Computed values

DFT-r2SCAN run on B2 RuSc (Pm-3m) finished: shear modulus μ = 57 GPa, elastic modulus (E) = 153 GPa [measured: Young's modulus 155 GPa (B2)]
r2SCAN+rVV10 run on Sc3SiTe2 (Immm) finished: shear modulus μ = 46 GPa, elastic modulus (E) = 114 GPa
DFT-r2SCAN run on Ga5P3Te3 (Cm) finished: shear modulus μ = 37 GPa, elastic modulus (E) = 91 GPa
r2SCAN+rVV10 run on Hf5Te4 (I4/m) finished: shear modulus μ = 40 GPa, elastic modulus (E) = 104 GPa
DFT-r2SCAN run on RhS4V2 (C2/m) finished: shear modulus μ = 60 GPa, elastic modulus (E) = 149 GPa
DFT-r2SCAN run on Tl2CdSnTe4 (I-42m) finished: shear modulus μ = 12 GPa, elastic modulus (E) = 31 GPa
r2SCAN+rVV10 run on TbAl2Ge2 (P-3m1) finished: shear modulus μ = 41 GPa, elastic modulus (E) = 106 GPa
DFT-r2SCAN run on B3CoW3 (Cmcm) finished: shear modulus μ = 223 GPa, elastic modulus (E) = 554 GPa
DFT-r2SCAN run on Ir3O12Sr4Zn (P-1) finished: shear modulus μ = 64 GPa, elastic modulus (E) = 170 GPa
DFT-r2SCAN run on Cu3GaIn2Se6 (C2) finished: shear modulus μ = 26 GPa, elastic modulus (E) = 68 GPa
DFT-r2SCAN run on Sc3Th5 (Cmmm) finished: shear modulus μ = 31 GPa, elastic modulus (E) = 78 GPa
DFT-r2SCAN run on triiron silicide (I-42m) finished: shear modulus μ = 64 GPa, elastic modulus (E) = 170 GPa [measured: Fe3Si (Fm-3m): shear modulus 88 GPa (experimental value quoted from Rausch and Kayser), Young's modulus 200 GPa (polycrystal, 293 K, flexural resonance)]
DFT-r2SCAN run on MgNi4Ti3 (R-3m) finished: shear modulus μ = 58 GPa, elastic modulus (E) = 153 GPa
DFT-r2SCAN run on Hf2Pd3Zn (P4mm) finished: shear modulus μ = 57 GPa, elastic modulus (E) = 152 GPa
DFT-r2SCAN run on S4Sc4Se (C2/m) finished: shear modulus μ = 49 GPa, elastic modulus (E) = 120 GPa
DFT-r2SCAN run on Ag7Cu2 (I4/mmm) finished: shear modulus μ = 33 GPa, elastic modulus (E) = 90 GPa
r2SCAN+D4 run on GeScTe4 (Cmc21) finished: shear modulus μ = 14 GPa, elastic modulus (E) = 35 GPa
DFT-r2SCAN run on monoclinic Al2Nd4O9 finished: shear modulus μ = 62 GPa, elastic modulus (E) = 160 GPa
DFT-r2SCAN run on sodium cadmium phosphate (Pnma) finished: shear modulus μ = 38 GPa, elastic modulus (E) = 98 GPa
r2SCAN+rVV10 run on SbTe3 (P4/mmm) finished: shear modulus μ = 11 GPa, elastic modulus (E) = 30 GPa
DFT-r2SCAN run on CsO8P3 (P-3) finished: shear modulus μ = 42 GPa, elastic modulus (E) = 98 GPa
DFT-r2SCAN run on ScRuGe (P-62m) finished: shear modulus μ = 91 GPa, elastic modulus (E) = 229 GPa
r2SCAN+D4 run on tungsten sulfoselenide (P-3m1) finished: shear modulus μ = 38 GPa, elastic modulus (E) = 93 GPa
DFT-r2SCAN run on Al4Ga4Mn4Sc (I4/mmm) finished: shear modulus μ = 67 GPa, elastic modulus (E) = 162 GPa